At the OFR2 level, V3N (P6_322, no. 182) (keeping the Co3N lattice) shows a calculated band gap of 0.00 eV. Experiment gives unstrained V3N (phase not stated) a band gap of 0 eV (metallic, no gap).

According to r²SCANh, MgBe2N2 (P-3m1, no. 164) has a calculated band gap of 5.51 eV.

According to AM05, AuAg4In (P3m1, no. 156) has a calculated band gap of 0.00 eV.

At the HSE06+D3(BJ) level, ZrSHCl (R3m, no. 160) (uniaxial strain ε = +2.4% along [1-100]) shows a calculated band gap of 2.91 eV.

According to DFT-PBEsol, La2NiSn (R3m, no. 160) has a calculated band gap of 0.00 eV.

According to DFT-PBEsol, full-Heusler YPd2Sn (7.5 GPa) has a calculated band gap of 0.00 eV. As measured, YPd2Sn (Fm-3m) at ambient pressure has a band gap of 0 eV (a metal, no gap).

According to HISS, Pt3S8 (R-3) has a calculated band gap of 0.00 eV.

At the LC-ωPBE level, ZnAlBiTe (R3m) shows a calculated band gap of 5.15 eV.

According to DD-r²SCANH, Rb4SeTe (R-3m, no. 166) has a calculated band gap of 3.58 eV.

At the HSE06+D3(BJ) level, Zr3S2Se4 (P3m1, no. 156) (keeping the Ti3S2Se4 lattice) shows a calculated band gap of 0.00 eV.

At the DD-r²SCANH level, Hf3Ge3N8 (R-3m) shows a calculated band gap of 2.66 eV.

At the hybrid DFT (HSE06) level, AuCu2SbS4 (I-42m, no. 121) (uniaxial strain ε = -2% along [001]) (remark: doubtful) shows a calculated band gap of 0.52 eV.

At the hybrid DFT (HSE06) level, Zn2YSnN (P4/mmm, no. 123) (keeping the Mg2YSnN lattice) shows a calculated band gap of 0.00 eV.

According to hybrid DFT (HSE06), Cu2SnTe3 (Imm2, no. 44) ((001)-plane biaxial strain: +0.8%) (remark: doubtful) has a calculated band gap of 0.27 eV.

According to HISS, YAlO2S (P4mm, no. 99) has a calculated band gap of 5.41 eV.

At the DFT (r2SCAN) level, Sc6OsRu3Au2 (I4mm, no. 107) shows a calculated band gap of 0.00 eV.